Simulation summary

Crystal  Symmetry  System  measured  Functional  Remark  Calculated E_g (direct) [eV]
LiCaAlF6  P-31c  -  band gap = 12.65 eV (Li2ZrF6 type)  r²SCAN+D3  -  8.93
Sn2P2S6  Pc  -  -  HSE06  it relaxed far from the starting structure  2.99
zinc-blende indium(III) antimonide  -  structure relaxed with r2SCAN+rVV10  band gap = 0.17 eV (zincblende, 300 K)  PBEsol-1/2  -  0.54
cubic CsSnCl3  Pm-3m  -  band gap = 2.83 eV (cubic perovskite, powder, 300 K, UV-visible diffuse reflectance)  vdW-DF2  -  1.39
antimonselite (antimony triselenide)  -  -  smallest direct gap = 1.17 eV (orthorhombic, 298 K)  HSEsol  -  1.40
c-zirconium dioxide  -  -  ZrO2 (monoclinic, P21/c): smallest direct gap = 5.3 eV (electron energy loss spectroscopy)  optB88-vdW  -  3.77
ZnB12O24H10  P21/c  -  -  B3LYP  -  8.02
double perovskite Ba2MgWO6  Fm-3m  -  -  r²SCAN0  -  5.55
alpha-zirconium tungstate  -  -  band gap = 4.0 eV  HSE06  -  5.33
zinc selenite  Pbca  -  -  r²SCAN0  -  6.96
chalcopyrite manganese germanium diphosphide  -  -  -  r²SCANh  -  2.26
pyrochlore silver antimonate  -  -  optical gap = 2.3 eV (at room temperature, by spectroscopic ellipsometry, on a polished pressed pellet)  PBE+D3  -  0.22
calcite-type ferric borate  R-3c  at the r2SCAN+U geometry  -  LAK  -  2.16
γ-cuprous bromide  -  -  band gap = 3.07 eV (zinc blende, 0 K, direct)  HSE06+D3  -  2.22
ZrGeTe4  Cmc21  -  -  rVV10  -  0.30
Bi2Mo3O12  P21/c  -  band gap = 2.88 eV  MS2  -  2.67
marcasite-type iron diselenide  Pnnm  -  -  LDA  -  0.89
potassium antimonide (KSb)  P21/c  structure relaxed with r2SCAN+rVV10  band gap = 0.9 eV  evGW0  -  1.72
Ba3P3O10Cl  Pca21  r2SCAN-optimized structure  -  HISS  -  7.93
LiH  Fm-3m  -  -  r²SCAN+rVV10  -  3.59
gamma-cesium lead triiodide  -  structure relaxed with r2SCAN+rVV10  -  HISS  -  2.46
C  Fd-3m  -  smallest direct gap = 7.3 eV (diamond, Γ25'v to Γ15c)  HSEsol  -  7.03
scheelite-type strontium molybdate  I41/a  r2SCAN-optimized structure  -  LC-ωPBE  -  10.84
delta-NaAsSe2  -  structure relaxed with r2SCAN+rVV10  NaAsSe2 (Pc): band gap = 1.75 eV (powder, optical absorption edge)  HISS  -  1.81
AlSb  F-43m  on the r2SCAN+rVV10 structure  smallest direct gap = 2.39 eV (zincblende, at zone centre, extrapolated to 0 K)  PBE0  -  2.93
In2Na2GeS6  Cc  structure relaxed with r2SCAN+rVV10  band gap = 3.17 eV (powder, 298 K, UV-vis diffuse reflectance)  LC-ωPBE  -  8.39
magnesium tetraboride  Pnma  -  -  PBE0  -  1.75
Pb2NbO8Se2Cl  P21  r2SCAN-optimized structure  -  G0W0@r²SCAN  -  4.46
SrMg3SiN4  I41/a  on the r2SCAN structure  -  an optimally tuned hybrid with spin-orbit coupling  -  4.64
tungsten tetrachloride  C2/m  -  -  BLYP  -  0.43
tetragonal CsAuCl3 perovskite  I4/mmm  -  -  HSEsol  -  1.57
lithium magnesium phosphate  Pnma  -  -  LDA  -  5.80